DFT results

Formula & Symmetry & System & Theory & Remark & Result & experiment \\
\hline
FeMn$_4$Ge$_3$ & P4/mmm & - & PET-OMat-S (machine-learned potential) & without LO-TO splitting & highest zone-center phonon 254 cm⁻¹ & - \\
stannane & C2/c & at 1 GPa & rVV10 & - & lowest optical phonon at the zone centre (negative if imaginary) 34.41 cm⁻¹ & - \\
AgRhGeS4 & Imma & - & LDA & - & theoretical band gap 0.72 eV & - \\
2H-BaNiO3 & P63/mmc & +3% biaxial strain in the (0001) plane & r²SCAN50 & - & theoretical band gap 6.08 eV & - \\
Ga$_4$AlAs$_2$Bi$_3$ & Imm2 & - & PBEsol & - & elastic Debye temperature 223.7 K & - \\
LiNbO3-type magnesium metasilicate & - & at 3 GPa & PBEsol & without LO-TO splitting & highest zone-center phonon 848 cm⁻¹ & MgSiO3 (R-3) at ambient pressure: highest zone-centre phonon 802 cm⁻¹ (powder, 293 K, Raman spectroscopy) \\
Rb$_2$AuH$_5$ & I4mm & - & mBJ & - & theoretical smallest direct gap 2.780 eV & - \\
Zr8Co2FeNi & P422 & - & PBEsol & - & density of states within about 0.4 eV of the Fermi level 1.222 states/eV per atom; shear modulus (Hill average) 25.33 GPa; Young's modulus (Hill average) 71.06 GPa; elastic constant C11 175.0 GPa; elastic constant C12 149.8 GPa; elastic constant C13 83.51 GPa & - \\
Fr$_2$MoOCl$_5$ & I4mm & - & PBEsol & - & formation energy -1.64 eV per atom & - \\
CsInBr3 & Imm2 & -3% biaxial strain in the (001) plane & PBEsol & - & energy relative to the unstrained cell 5.185 meV/atom; mean in-plane stress, positive in tension -0.699 GPa & - \\
ZrTi$_3$Mo$_6$Cr$_2$ & R3m & constrained to the Hf$_3$ZrMo$_6$Cr$_2$ lattice & MACE-MPA-0 (machine-learned potential) & without LO-TO splitting & highest zone-center phonon 198 cm⁻¹ & - \\
Li$_2$SrTiO$_4$ & I-42m & - & PBEsol & - & elastic Debye temperature 480.1 K & - \\